BaPbTeO6 (space group P312) by DD-PBE0 → calculated band gap 4.13 eV
C6H8Cl6Cu2N4 (space group P-1), -2.4% biaxial strain in the (001) plane by r²SCAN+D4 (remark: not the ground state) → calculated band gap 0.85 eV
SrTe3 (space group P-421m) by vdW-DF3-opt2 → calculated band gap 0.64 eV
Ga2AlCu3Te6 (space group P31m) by HSE → calculated band gap 0.00 eV
stannite HgCu2SiTe4, at 2 GPa by GW (G₀W₀@r²SCAN) → calculated band gap 0.71 eV
C10H24N2NiO6 (space group C2), at 4 GPa by r²SCAN+rVV10 → calculated band gap 3.09 eV
BiInAgNi3 (space group P-6m2) by HISS+SOC → calculated band gap 0.00 eV
Mo2ZrO8 (space group P-3m1), at 4.5 GPa by r²SCAN0 → calculated band gap 5.44 eV
Al4GaN2As3 (space group R3m) by HSE → calculated band gap 0.00 eV
NbIrCoCu (space group F-43m) by GGA-PBEsol → calculated band gap 0.00 eV
GaSnBr5 (space group Immm) by HSE → calculated band gap 1.00 eV
C (space group R-3m), uniaxial strain ε = -0.5% along [0001] by GFN1-xTB (tight binding) → calculated band gap 0.00 eV [experiment: unstrained C (diamond, Fd-3m): band gap 5.45 eV]
In2BaO4 (space group I4/mmm), with the lattice vectors of SrIn2O4 by DSH → calculated band gap 3.27 eV [experiment: unstrained In2BaO4 (monoclinic, P21/c): band gap 2.8 eV (powder, diffuse reflectance)]
TaNb2S3Se3 (space group P3m1) by HSE06+D3(BJ) → calculated band gap 0.00 eV
V3CuO8 (space group C2/m) by LDA → calculated band gap 0.00 eV
Mo2W2SeTe7 (space group P3m1), uniaxial strain ε = -1% along [1-100] by GW (G₀W₀@r²SCAN) → calculated band gap 0.89 eV
Pd4NdCa3 (space group P4/mmm) by HSE → calculated band gap 0.00 eV
VS2H (space group R3m), +3% [1-100] uniaxial strain, lateral dimensions fixed by GW (G₀W₀@HSE06) → calculated band gap 1.90 eV
SbNO (space group Cc) by HSE → calculated band gap 2.69 eV
Al5Ni6Ge (space group Cmmm) by GGA-PBEsol → calculated band gap 0.00 eV
InGaPAs (space group Pmm2), -0.8% biaxial strain in the (001) plane by HSE → calculated band gap 1.16 eV
Li4La4SiGe3 (space group C2) by LDA → calculated band gap 0.00 eV
GaMgCr4 (space group P4/nmm) by r²SCAN+rVV10 (remark: not the ground state; doubtful) → calculated band gap 0.00 eV
VTeS (space group P2/m), ferromagnetic by r²SCAN+D3(BJ) → calculated band gap 0.00 eV
ZrYSbO6 (space group P312) by r²SCAN → calculated band gap 3.91 eV
Ta2Ca3O3Te4 (space group P63) by HSE → calculated band gap 0.00 eV
BaSc2Te4O12 (space group P-1) by HSE → calculated band gap 4.86 eV
TaVCo (space group P4/nbm) by HSE → calculated band gap 0.00 eV
MnCrSc2CSi2 (space group Cm), 33% unlike-species pairs, Cm ordering by AM05 → calculated band gap 0.00 eV
Mo4Bi3AlN12 (space group C2) by r²SCAN → calculated band gap 0.99 eV
CuTiSiP (space group P4/nmm), with the lattice vectors of ZrCuSiP by HSE → calculated band gap 0.00 eV
Ga5IrHf (space group P4/mmm) by WC → calculated band gap 0.00 eV